Compound; Space group; Case; Functional; Remark; Result; experiment
PtAs2; Pa-3; -; HSE06 hybrid DFT; -; incompressibility 161 GPa; bulk modulus 224 GPa (cubic pyrite, powder, synchrotron X-ray diffraction in diamond anvil cell)
AlO(OH); Pmn21; -; r2SCAN meta-GGA; -; "polycrystalline shear modulus G 150 GPa; polycrystalline elastic modulus E 350 GPa; ν (polycrystalline) 0.166; elastic stiffness coefficient c11 440 GPa; elastic stiffness coefficient c12 73.4 GPa; elastic stiffness coefficient c33 365 GPa"; shear modulus 145.2 GPa (single crystal, Brillouin scattering)
RhGe; Pnma; -; HSEsol; -; "cell parameter a 5.628 angstrom; unit-cell edge length b 3.206 angstrom; unit cell dimension c 6.418 angstrom"; a = 5.7, b = 3.25, c = 6.48 Å (diffraction, on the paper's own axes)
alpha-AgGaO2; -; using the r²SCAN-relaxed structure; RPA; -; incompressibility 152 GPa; bulk modulus 172 GPa (delafossite, powder, high-pressure X-ray diffraction)
MnI2; P-3m1; -; LAK; in its own antiferromagnetic order; magnetic moment per atom 0.0 Bohr magnetons per atom; -
TiP-type MoC; -; -; PBE0; -; ΔEf 0.1 eV per atom; MoC (phase not stated): formation enthalpy -2 kcal/mol (298 K)
inverse spinel Fe2TiO4; Imma; -; r2SCANh; -; μ_spin(Fe) 3.44 μ_B; Fe2TiO4 (phase not stated): ordered moment 4.2 μB (for Fe, 4.2 K)
K2CuNbS4; Fddd; -; r2SCAN0; -; atomic volume 27 Å3/atom; volume 26.50 Å³/atom (diffraction)
SrAl2O4; P21; using the r²SCAN-relaxed structure; G0W0 and the Bethe-Salpeter equation, for the lowest exciton, which may be dark or indirect; -; calculated optical bandgap (Eg^opt) 6.57 eV; band gap 6.5 eV
scheelite-type BaMoO4; I41/a; -; DFT-LDA; without LO-TO splitting; highest Γ-point phonon frequency 905 cm^-1; highest zone-centre phonon 892 cm⁻¹ (spontaneous Raman)
CoCO3; R-3c; -; HSE06 hybrid DFT; -; calculated Eg (direct) 4.73 eV; -
CdCl2; R-3m; -; r2SCAN meta-GGA; -; atomic volume 26 Å3/atom; volume 24.94 Å³/atom (diffraction)
AlB2-type YSi2; -; -; rVV10; -; "cell parameter a 4.121 angstrom; unit cell dimension c 3.975 angstrom"; a = 3.85, c = 4.14 Å (diffraction)
BaMn2As2; I4/mmm; -; vdW-DF-cx; in its own antiferromagnetic order; magnetic moment per atom 0.0 Bohr magnetons per atom; -
stannite-type Cu2ZnSnSe4; -; -; PET-MAD, harmonic, on a structure that the potential relaxed and DFT didn't; without LO-TO splitting; highest Γ-point phonon frequency 216 cm^-1; Cu2ZnSnSe4 (I-4): highest zone-centre phonon 236 cm⁻¹ (powder, Raman)
CsCl-type TiFe; -; -; DFT (PBE); -; atomic volume 13 Å3/atom; volume 13.18 Å³/atom (diffraction)
marokite (CaMn2O4); -; -; DFT-LDA; in its own antiferromagnetic order; magnetic moment per atom 0.0 Bohr magnetons per atom; -
VMoO5; P4/n; -; HSE06+D3; D3 may have made this false; "cell parameter a 6.539 angstrom; unit cell dimension c 4.263 angstrom"; a = 6.608, c = 4.265 Å
Ca4GdO(BO3)3; Cm; -; HSEsol; -; calculated VBM–CBM gap 6.1 eV; -
CuH; P63mc; -; revTPSS; -; "polycrystalline shear modulus G 32.0 GPa; polycrystalline elastic modulus E 88.4 GPa; ν (polycrystalline) 0.381; elastic stiffness coefficient c11 166 GPa; elastic stiffness coefficient c12 105 GPa; elastic stiffness coefficient c13 102 GPa"; -
CsBi3Se5; Pnma; -; r2SCAN+D3; -; ΔEf -0.7 eV per atom; -
Ba2CuTeO6; C2/m; -; PET-OMat, harmonic, on a structure that the potential relaxed and DFT didn't; without LO-TO splitting; highest Γ-point phonon frequency 635 cm^-1; -
AgI; F-43m; -; DFT (PBE); -; cell parameter a 6.628 angstrom; a = 6.493 Å (zincblende, form listed as stable above 146 C)
Tl2O3; Ia-3; -; r2SCAN+D4; -; calculated VBM–CBM gap 0.0 eV; band gap 1.4 eV (degenerate n-type)
cubic SrF2; Fm-3m; -; PBEsol, Reuss's bound at 300 K, on the crystal relaxed again in that; -; incompressibility 67 GPa; bulk modulus 69.44 GPa (fluorite, 295 K, isothermal, ultrasonic pulse)
Cu3PS4; Pmn21; -; rev-vdW-DF2; -; "cell parameter a 7.243 angstrom; unit-cell edge length b 6.317 angstrom; unit cell dimension c 6.069 angstrom"; a = 7.282, b = 6.339, c = 6.075 Å (diffraction, on the paper's own axes)
Cs3Bi2I6Cl3; P-3m1; r2SCAN+rVV10 optimized structure; G0W0 from r2SCAN, plus r2SCAN's shift by spin-orbit coupling; -; calculated VBM–CBM gap 2.8 eV; band gap 2.07 eV
karrooite (MgTi2O5); -; -; rVV10; -; "cell parameter a 3.758 angstrom; unit-cell edge length b 9.836 angstrom; unit cell dimension c 10.135 angstrom"; a = 3.745, b = 9.728, c = 9.99 Å (diffraction, on the paper's own axes)
Ta4AlC3; P63/mmc; -; LAK; -; ΔEf -0.6 eV per atom; -
γ-CsPbI3; -; -; DFT-LDA; -; atomic volume 43 Å3/atom; volume 44.39 Å³/atom (293 K, diffraction)
NaFeO2; Pna21; -; r2SCAN0; -; μ_spin(Fe) 3.83 μ_B; ordered moment 4.2 μB (β, for Fe, 290 K)
rocksalt VN; -; -; HSE06 hybrid DFT; -; cell parameter a 4.182 angstrom; a = 4.128 Å (NaCl type)